| Formula | Space group | Case | observed | Theory | Remark | Result |
|---|---|---|---|---|---|---|
| TiNbNi2Zn2 | P-3m1 | -1% axial strain in the [1-100] direction | - | r2SCAN | - | mean atomic volume 13.3 Å³/atom |
| MgScNi | I4mm | - | - | PET-OMat-S (machine-learned potential) | without LO-TO splitting | top zone-centre optical mode 290 1/cm |
| NiBi2 | C2/m | - | - | vdW-DF2 | - | average DOS within approximately ±0.2 eV of the Fermi level 0.479 states/eV per atom |
| Pd9In2Sn | P-3m1 | - | - | r2SCAN | - | formation energy from the elements -0.49 eV per atom |
| Cs2Li2ThO4 | C2/m | - | - | r2SCAN0 | - | calculated direct gap E_g,dir 6.191 eV |
| GePb3C3Sn | Pmm2 | - | - | LDA | - | average DOS within approximately ±0.2 eV of the Fermi level 0.180 states/eV per atom |
| ordered Mg0.75Zn0.25O | Pmm2 | at a pressure of 8 GPa | - | r2SCAN | - | mean atomic volume 10.5 Å³/atom |
| ordered RbVBr0.5Cl2.5 | Amm2 | - | - | PBEsol | not the ground state | bulk modulus K 21 GPa |
| VPd2Ag | P4/mmm | - | - | r2SCAN | - | bulk modulus K 163 GPa |
| BiNbO4 | C2/c | biaxially strained by -2% in the (001) plane | unstrained BiNbO4 (Pnna): highest zone-centre phonon = 894 cm⁻¹ (powder, Raman scattering at room temperature) | MACE-MPA-0 (machine-learned potential) | without LO-TO splitting | top zone-centre optical mode 715 1/cm |
| V2Ru3 | I4/mmm | - | - | HISS | - | average DOS within approximately ±0.2 eV of the Fermi level 0.419 states/eV per atom |
| YVO4 | P2/c | at the lattice parameters of InVO4 | unstrained YVO4 (I41/amd): optical gap = 3.7 eV (powder, 295 K, inflection point of the photoluminescence excitation edge) | HSE06 | - | calculated energy band gap 3.63 eV |
| W3NbRh2 | Fmm2 | - | - | PET-MAD-S 1.6 (machine-learned potential) | - | formation energy from the elements 0.04 eV per atom |
| ReB2 | R-3m | biaxially strained by +1.6% in the (10-10) plane | - | r2SCAN+SOC | - | average DOS within approximately ±0.2 eV of the Fermi level 0.286 states/eV per atom; E_strain 9.582 meV atom⁻¹; ⟨σ_∥⟩ (tension positive) 10.22 GPa |
| Y6C3Se2S | C2/m | +0.5% biaxial strain in the (001) plane | - | mBEEF | - | calculated energy band gap 0.34 eV |
| ZrTaNb2 | Fm-3m | - | - | MACE-MPA-0 (machine-learned potential) | - | polycrystalline longitudinal elastic wave velocity v_l 3.615 km/s; v_t (polycrystal) 0.728 km/s; θ_D^el 92.23 K |
| YGaF6 | R-3 | at the lattice parameters of InGaF6 | - | HSE06+BSE | - | E_b (lowest direct exciton) 1.951 eV; spectral position of the lowest-energy bright exciton 7.884 eV; refractive index n at 589 nm with electron-hole interaction 1.568 |
| AlP2 | P6/mmm | - | - | HISS | - | calculated energy band gap 0.00 eV |
| Fe3CoNi | Cmcm | - | - | LDA (VWN) | - | average DOS within approximately ±0.4 eV of the Fermi level 1.247 states/eV per atom; spin polarisation near the Fermi level -29.10 %; maximum site-projected spin moment 2.450 Bohr magnetons |
| RbTaOBr4 | C2 | - | - | r2SCAN+D3(BJ) | - | cell parameter a 13.31 angstrom; b-axis length 3.930 angstrom; c 7.912 angstrom; mass density 5.082 g/cm^3; ⟨d_NN⟩ 2.461 angstrom; angle between the a and c axes of the conventional cell 108.1 degrees |
| BaSrAuBi | F-43m | - | - | LDA | - | lowest optical-branch frequency at the BZ center (negative for an imaginary mode) 37.61 1/cm |
| YTiRu2 | P4/mmm | - | - | SCAN+rVV10 | - | formation energy from the elements -0.58 eV per atom |
| La2Zn2AsSbO2 | P4mm | biaxially strained by +1.6% in the (001) plane | - | HSE06 | - | lowest optical-branch frequency at the BZ center (negative for an imaginary mode) 51.78 1/cm |
| TaTi3CN | Cm | - | - | PBEsol | - | average DOS within approximately ±0.2 eV of the Fermi level 0.705 states/eV per atom; directionally averaged bare plasma frequency 3.787 eV; ρ × λ (directional average) 11.75 10⁻¹⁶ Ω m² |
| TiSi3C4 | P3m1 | uniaxial [0001] strain of +2.4%, laterally clamped | - | HSE06 | - | calculated direct gap E_g,dir 2.057 eV |
| GaAsS4 | I-4 | - | - | r2SCAN | doubtful: two programs disagree under PBEsol | average distance from the Ga site to its 4 nearest neighbors 2.289 angstrom |
| Ti2Tl | I4/mmm | - | - | PBEsol | - | mean atomic volume 18.2 Å³/atom |
| Pd2Pt3Ag4 | Fmm2 | - | - | MACE-MPA-0 (machine-learned potential) | - | v_t (polycrystal) 1.775 km/s; θ_D^el 233.9 K |
| CaCdAl8O14 | C2 | - | - | r2SCAN | - | total (electronic + ionic) dielectric constant 9.0 |
| Sr2RhGa | R3m | - | - | PBEsol | - | stiffness matrix element C33 28.18 GPa; stiffness matrix element C44 4.83 GPa; directionally averaged bare plasma frequency 3.666 eV; unscreened plasma energy in the basal plane 3.822 eV; ħω_p,c 3.334 eV; ρ × λ (directional average) 18.16 10⁻¹⁶ Ω m² |
| Cs3InCl6 | R-3 | - | - | BLYP | - | mean atomic volume 41.4 Å³/atom |
| ordered Mg0.75Zn0.25Se | P-43m | - | - | AM05 | - | stiffness matrix element C44 25.41 GPa; VRH Poisson's ratio 0.338; polycrystalline longitudinal elastic wave velocity v_l 4.460 km/s; v_t (polycrystal) 2.206 km/s; θ_D^el 250.7 K |